Simulation summary

crystal  space group  system  theory  conduction band minimum below the vacuum level [eV]  lab value
wurtzite cadmium selenide (10-10)  P6_3mc  d_slab = 7.4 Å  DFT (PBE)  4.30  CdSe (hexagonal, P63mc): electron affinity 4.95 eV
alpha-GeSe  Pnma  sheet, 4 layers  r2SCAN meta-GGA  3.68  GeSe (Pnma): electron affinity 4.27 eV (ionisation energy less the band gap)
ordered In0.2Al0.8P0.6As0.4 (010)  Cm  d_slab = 6.0 Å  DFT (PBE)  4.94  -
Sn2Ge2H  -  two-dimensional (2D) nanosheet, outermost H replaced by Br  r2SCAN+rVV10  5.74  -